With DFT (LDA), we obtain for a substitutional Ni impurity at the Al site (Ni_Al) in tetragonal SiAl2 in I4/mmm (on 1 of 18 sublattice sites) an average DOS within approximately ±0.4 eV of the Fermi level of 0.404 states/eV per atom.

In experiments on BaS (Fm-3m), the band gap is 3.78 eV. Calculations on NaCl-type BaS with PBE0@PBE yield a computed bandgap energy of 3.71 eV.

With DFT-PBE, we obtain for a neutral interstitial F atom (F_i) in orthorhombic Sc7InN8 (scandium indium nitride) in Cmmm (cell size N_atoms = 32) a maximum host-atom displacement of 0.308 Å.

With rev-vdW-DF2, we obtain for a two-dimensional structure of trigonal ScGe2SbSe5 in P3m1 (number of layers: 2) (remark: doubtful) a work function φ of 4.22 eV.

With vdW-DF2, we obtain for TiNiSi2 in Pmn21 (remark: doubtful: it includes the strain energy of another functional's geometry) an E_f of -0.22 eV atom⁻¹.

Experimentally, bulk Nb (Im-3m) has a band gap of 0 eV (a metal, no gap). Calculations on a (111) slab of bcc Nb (thickness t = 17.9 Å) with RPBE yield a computed bandgap energy of 0.00 eV.

Experimentally, CsCl (Fm-3m) has a volume of 43.24 Å³/atom (diffraction). Calculations on rocksalt CsCl with DFT-PBE yield an average volume per atom of 44.1 Å³ per atom.

Calculations on a substitutional Ge impurity at the Si site (Ge_Si) in MnP-type NiSi (on 1 of 16 sublattice sites) with r²SCAN+rVV10 yield an average DOS within approximately ±0.4 eV of the Fermi level of 0.251 states/eV per atom.

With DFT-PBEsol, we obtain for orthorhombic Ga2NP in Pmn2_1 (remark: doubtful) an elastic Debye temperature θ_D of 480.8 K.

Calculations on a two-dimensional structure of Si3H (Cl substituted for the outermost H atoms) with DFT (LDA) yield a computed bandgap energy of 0.58 eV.

With DFT (LDA), we obtain for the (0001) surface of ilmenite-type MgGeO3 in R-3 (9.3 Å film) an EA of 2.69 eV.

Calculations on a (100) slab of orthorhombic Pd2GaSb (palladium gallium antimonide) in Pmn2_1 (thickness t = 7.4 Å) with DFT-PBEsol yield an average DOS within approximately ±0.2 eV of the Fermi level of 0.444 states/eV per atom.

With SCAN, we obtain for a two-dimensional structure of rhombohedral BiMnSbTe4 in R3m (1 ML) an ionization energy of 4.65 eV.

With DFT (LDA), we obtain for Zn substituting for Ni in LaNiSi in I41md (under -1.5% of biaxial strain in the (001) plane (on the ordered crystal's own axes), 1 in 10) (remark: doubtful: it includes the strain energy of another functional's geometry) a substitution energy E_sub of 0.19 eV.

Calculations on monoclinic Cd6SeS5 in Cm with Stillinger-Weber (force field) yield a bulk modulus B_0 of 60 GPa.

Calculations on LaFeSi in P4/nmm with DFT-PBE yield an average DOS within approximately ±0.2 eV of the Fermi level of 0.895 states/eV per atom.

With SevenNet-0 (machine-learned potential), we obtain for LaAg2 in Imma an E_f of -0.32 eV atom⁻¹.

Calculations on a sheet of Cu2Bi2Al2S3Cl8 in P63/m (1 layer) with vdW-DF-C09 yield a hole eff. mass (directional harmonic avg.) of 0.309 m_e.

With optB88-vdW, we obtain for a substitutional Nb impurity at the Zr site (Nb_Zr) in tetragonal Sr2ZrTiO6 (strontium zirconium titanium oxide) in I4/m (on 1 of 4 sublattice sites) (remark: doubtful) a net magnetic moment of the simulation cell (spin only) of 0.255 μ_B and a largest single-site spin moment (m_max) of 0.050 μ_B.

Calculations on a (11-20) slab of rhombohedral Ga2In3As5 (gallium indium arsenide) in R3m (thickness t = 6.3 Å) with HSE06+D4 yield a computed bandgap energy of 0.96 eV.

With DFT-PBE, we obtain for orthorhombic Ge7SnSi2 in Imm2 an E_f of 0.05 eV atom⁻¹.

Calculations on the (10-11) surface of CaZn2Sb2 in P-3m1 (13.8 Å film) with DFT-r2SCAN yield an ionization energy of 4.14 eV.

Calculations on orthorhombic TaNb2VO8 (tantalum niobium vanadium oxide) in C222 with LAK yield a magnetic moment of 0.20 Bohr magnetons per atom.

Calculations on a two-dimensional structure of rhombohedral BiSbS3 in R3m (1 ML) with DFT (LDA) yield a cleavage energy of 0.22 J m-2.